DFT results

Mo₃SnS₆Se₂ (P3m1, trigonal), neutral V_Mo defect (site 3 of 3), 36-atom supercell, elemental reference states | PET-OMat-S (machine-learned potential) (remark: doubtful: it includes the strain energy of another functional's geometry) | formation energy 5.1 eV
(010)-oriented Sr₂Cu₂HfSe₅ surface (C2/m, monoclinic), 8.0-Å-thick slab | r²SCAN | mean distance to the nearest neighbour 2.538 Å | distance between the film's outermost nuclei 7.293 Å | shortest distance between two atoms 2.340 Å
KLiO (Cmce) | r2SCAN+D4 | volume 14 Å³ per atom
Sc4CN (C2/m) | MACE-MPA-0 (machine-learned potential) | shear modulus (Hill average) 60.72 GPa | Young's modulus (Hill average) 150.2 GPa | Poisson's ratio (Hill average) 0.237 | longitudinal speed of sound in a polycrystal 7.183 km/s | transverse speed of sound in a polycrystal 4.219 km/s | elastic Debye temperature 544.7 K
(010)-oriented RbBeCl₃ surface (Cmc2₁, orthorhombic), 6.9-Å-thick slab | MS2 (remark: doubtful: it includes the strain energy of another functional's geometry) | surface energy 0.1 J/m²
ordered Sn₀.₂₅Si₀.₂₅Ge₀.₅ (P4̄m2, tetragonal), Sb_Sn defect (site 1 of 2), 25% Sb-doped | HSE06 | theoretical gap between filled and empty levels 0.000 eV
(110)-oriented ordered Sr₀.₅Ca₀.₅O surface (P4/mmm, tetragonal), 22.3-Å-thick slab | PBEsol (remark: doubtful: two programs disagree under PBEsol) | electron affinity 1.0 eV
(110)-oriented Li₂CdSb surface (Fm3̄m, cubic), 4.7-Å-thick slab | LDA | work function 3.5 eV
LaIrCoP₂ (I4̄m2, tetragonal), As_P defect, 25% As-doped | vdW-DF-cx | density of states within about 0.4 eV of the Fermi level 0.703 states/eV per atom
(0001)-oriented NiSe surface (P6₃/m, hexagonal), 7.5-Å-thick slab | r²SCAN | surface energy 0.4 J/m²
(100)-oriented BaMgAgGe₂ surface (I4̄m2, tetragonal), 6.8-Å-thick slab | HISS+SOC (remark: doubtful: it includes the strain energy of another functional's geometry) | surface energy 0.9 J/m²
Ca₂Pd₂CuGe₃ (Pm, monoclinic) | r²SCAN | volume 19 Å³ per atom
VZn₅Pt₃ (Imm2, orthorhombic) | MACE-MPA-0 (machine-learned potential) | elastic Debye temperature 281.9 K
Ge₅Si₇ (Pmm2, orthorhombic) | LDA | formation energy 0.0 eV per atom
TiS₃ (Cmcm, orthorhombic), 2D slab, 2L | r2SCAN+D3(BJ) | electron effective mass 0.63 electron masses
Ca₃SiO (Imma, orthorhombic) | HSE06 | theoretical widest gap near the Fermi level 0.597 eV | theoretical gap between filled and empty levels 0.597 eV; vs experiment: band gap = 0.87 eV (powder, diffuse reflectance)